Calculated properties

compound & space group & case & functional & result & measured \\
\hline
SnCdCs₂Te₄ & I4̄2m, tetragonal & - & r2SCAN meta-GGA & magnetic moment 0.00 μB/atom & - \\
delafossite CuScO2 & R-3m & - & r2SCAN meta-GGA & volume 12.7 Å³/atom & volume 12.75 Å³/atom (diffraction) \\
Ti₈C₃N₄ & C2/m, monoclinic & - & r2SCAN+rVV10 & width of the hyperbolic range of photon energy 0.00 eV; chroma C* 11; lightness L* 75; redness a* 4; yellowness b* 10; least plasma energy over polarisations 3.51 eV & - \\
LiK₂BO₃ & C2, monoclinic & - & r2SCAN meta-GGA & highest vibration at Γ, without the longitudinal shift 1283 cm⁻¹; strongest Raman line between 700 and 1400 cm⁻¹ 890 cm⁻¹; scattering efficiency of the strongest Raman line between 700 and 1400 cm⁻¹ 14.5 10⁻⁹ per cm and steradian; share of the strongest Raman line between 700 and 1400 cm⁻¹ in the spectrum's area 38 %; scattering efficiency of all the Raman lines between 700 and 1400 cm⁻¹, longitudinal ones aside 18.0 10⁻⁹ per cm and steradian & - \\
PtSbTe & P3m1, trigonal & - & rev-vdW-DF2 & volume 24.7 Å³/atom & - \\
ordered ZnTe₀.₂Se₀.₈ & I4̄, tetragonal & - & r2SCAN meta-GGA & shear modulus 29 GPa; Young's modulus 75 GPa & - \\
ordered Hg₀.₇₅Zn₀.₂₅S & P4̄3m, cubic & (100) face & r2SCAN+rVV10 & ionization potential 5.78 eV & - \\
Hf₄MgN₅ & I4/m, tetragonal & - & r2SCAN meta-GGA & formation energy -1.83 eV/atom & - \\